DFT results

Within HSE06@PBE, zinc-blende ZnSe is found to have a calculated bandgap energy of 2.13 eV. In the lab, it shows a band gap of 2.67 eV (300 K, direct). Within SCAN, a neutral Ge monovacancy (site 7 of 8) in Ge2Si [No. 156] (supercell size: 48 atoms) is found to have a calculated HOMO-LUMO gap of 0.000 eV. Within revPBE, B2 NiMn [No. 221] is found to have a total magnetic moment per atom of 2.20 Bohr magnetons per atom. Within DFT-HSE06, a (100) slab of ThAgPO (ca. 8 Å thick, in the ordered crystal's own setting, outermost Th sites occupied by Zr) is found to have a conduction band minimum below the vacuum level of 3.48 eV. The (100) surface of VCoCu [No. 107] (6.0 Å thick layer) was studied in DFT-PBE, where its surface formation energy equals 2.47 J m⁻². Within DFT-r2SCAN, a neutral Ta monovacancy in TiTaC [No. 74] (24-site supercell, all Δμ = 0 relative to the elemental phases) is found to have a formation energy of 4.29 eV. Within DFT-PBEsol, a (0001) slab of La (lanthanum metal) (~9 Å thick, outermost La replaced by Ca) (remark: doubtful: the average over energy may be far from the value at the Fermi level itself, and can even change the other way) is found to have a DOS within ~0.2 eV of EF of 2.417 states/eV per atom. Cd substituting for Ga in YScGaN3 [P3m1] (1 in 4) was studied in DFT-PBEsol, where its substitutional energy equals 2.42 eV. A neutral interstitial H atom in ordered Hf0.5Ti0.5N [No. 187] (supercell size: 36 atoms) was studied in DFT-PBEsol, where its DOS within ~0.4 eV of EF equals 0.264 states/eV per atom. FeNiAs4 [No. 166] was studied in DFT-PBEsol, where its lattice constant a equals 4.089 Å and its c equals 19.41 Å. The (010) surface of TiPdSi2 [No. 11] (5.3 Å thick layer) was studied in DFT-PBEsol, where its WF equals 4.54 eV. ScTaO4 [I41md] was studied in SCAN, where its hole effective mass mh* harmonically averaged over directions equals 2.232 m_e. Within PBE+D3(BJ), a neutral W monovacancy (site 2 of 4) in WSSe [No. 6] (24-site supercell, all Δμ = 0 relative to the elemental phases) is found to have a formation energy of 5.44 eV. Within DFT (LDA), Pt (platinum) [No. 225] is found to have an average volume per atom of 14.7 Å³ per atom. Experiment gives it a volume of 15.08 Å³/atom (diffraction). The (100) surface of CoPdSi2 [No. 4] (13.8 Å thick layer) was studied in SevenNet-0 (machine-learned potential), where its surface formation energy equals 0.72 J m⁻². Within PET-OMAD-S (machine-learned potential), Sn3GeSi2 [Imm2] is found to have a G_Hill of 25.26 GPa and a Hill-averaged Young's modulus of 65.65 GPa.